Formula & Symmetry & Case & Functional & Remark & Result & experimental value \\
\hline
ScO2 & P-1 & +3% uniaxial strain along [001] & r2SCAN meta-GGA & without LO-TO splitting & highest optical phonon frequency at Γ 1072 cm-1 & - \\
NiRh2MgC & P4/mmm, No. 123 & biaxial ε∥ = -2.4%, (110) plane & r2SCAN meta-GGA & doubtful & lowest Γ-point phonon frequency excluding acoustic modes (imaginary reported as negative) -37.78 cm-1 & - \\
Zn4TiZr & F-43m, No. 216 & biaxial ε∥ = +2.25%, (001) plane & r2SCAN meta-GGA & - & cell volume per atom 16.2 A^3/atom & - \\
GaMg2 & P6_3/mmc, No. 194 & - & TM & - & average DOS within approximately ±0.2 eV of the Fermi level 0.371 states/eV per atom & - \\
Lu4Ba3O9 & R32, No. 155 & - & SevenNet-0 (machine-learned potential) & - & G_Hill 54.61 GPa; E_Hill 140.3 GPa; single-crystal elastic constant C11 197.1 GPa; single-crystal elastic constant C12 80.71 GPa; single-crystal elastic constant C13 51.06 GPa; single-crystal elastic constant C33 215.2 GPa & - \\
ZrMgN2 & R-3m, No. 166 & - & DFT (PBEsol) & - & ε(0) 47.9 & - \\
thortveitite (Sc2Si2O7) & - & biaxial ε∥ = +1.5%, (100) plane & rigid-ion Morse (force field) & - & cell volume per atom 11.9 A^3/atom & unstrained Sc2Si2O7 (C2/m): volume = 11.47 Å³/atom (diffraction) \\
In2Ga2N3As & Pmm2 & +1.2% biaxial strain in the (010) plane & HSE06 hybrid DFT & - & average DOS within approximately ±0.2 eV of the Fermi level 0.079 states/eV per atom; elastic strain energy 3.231 meV/atom; avg. in-plane stress (+ = tension) 2.731 GPa & - \\
Mn3V6Ti2Hf & Immm, No. 71 & - & HSE06 hybrid DFT & - & cell volume per atom 13.5 A^3/atom & - \\
CaLaZnTaO6 & Cm & - & r2SCAN meta-GGA & - & G_Hill 59.39 GPa; E_Hill 158.3 GPa; Voigt-Reuss-Hill Poisson ratio ν_VRH 0.333; longitudinal sound speed in the polycrystalline material 5.840 km s⁻¹; S-wave velocity of the polycrystalline material 2.924 km s⁻¹ & - \\
tetragonal ZnP2 & - & - & AM05+U & - & theoretical smallest direct gap 1.503 eV & smallest direct gap = 2.46 eV (optical spectra) \\
ZrHf2N & C2, No. 5 & - & HSE12s & - & cell volume per atom 17.7 A^3/atom & - \\
TaZrSeTe3 & P3m1, No. 156 & biaxial ε∥ = +1%, (0001) plane & DFT-LDA & - & cell volume per atom 25.5 A^3/atom & - \\
BiSbOS2 & Ima2, No. 46 & - & DFT (PBEsol) & - & E_form -0.60 eV per atom & - \\
TiSn2S3Se3 & P3m1, No. 156 & - & N12-SX & - & theoretical bandgap 1.00 eV & - \\
MgHg2SSe2 & P3m1, No. 156 & - & HISS & - & theoretical smallest direct gap 0.837 eV; directionally averaged hole effective mass (harmonic mean) 0.250 mₑ & - \\
SrBa2Si6 & R-3, No. 148 & - & r2SCAN meta-GGA & - & crystallographic density Dx 3.935 g/cm^3; mean nearest-neighbour distance 2.709 Å; unit-cell parameter a 6.978 Å; c lattice constant 15.94 Å; mean nearest-neighbour (NN) distance of barium for a coordination number of 6 3.278 Å; mean nearest-neighbour (NN) distance of strontium for a coordination number of 6 3.239 Å & - \\
ZnCoBa2O2Se2 & P3m1, No. 156 & in the Sr2CoZnO2Se2 lattice & HSE06 hybrid DFT & without LO-TO splitting & highest optical phonon frequency at Γ 658 cm-1 & - \\
AlIn4As5 & Imm2, No. 44 & - & DFT (PBEsol) & - & lowest Γ-point phonon frequency excluding acoustic modes (imaginary reported as negative) 44.12 cm-1; lattice thermal conductivity at 300 K, averaged over x, y and z 12.31 W m-1 K-1; average lattice thermal conductivity of the isotopically pure crystal at 300 K 12.32 W m-1 K-1 & - \\
wurtzite BN & - & [11-20]–[1-100] shear strain: +1.5% & non-SCC DFTB (tight binding) & - & elastic strain energy 1.385 meV/atom; tangential stress 4.646 GPa & - \\
TiAg2S3 & Cmc2_1, No. 36 & - & DFT (PBEsol) & - & me* 0.87 mₑ & - \\
GaCo2Ge & Fm-3m, No. 225 & biaxial ε∥ = +3%, (001) plane & r2SCAN meta-GGA & - & cell volume per atom 12.2 A^3/atom & - \\
AlZn2Mo & P4/mmm, No. 123 & - & OFR2 & - & average DOS within approximately ±0.2 eV of the Fermi level 0.614 states/eV per atom; mean carrier speed at the Fermi energy 3.478 10⁵ m/s & - \\
alpha-O & C2/m & at 4.5 GPa & r2SCAN+D3(BJ)+SOC & - & maximum local spin moment 0.831 μB; maximum absolute m_orb over all atomic sites 0.001 μB & - \\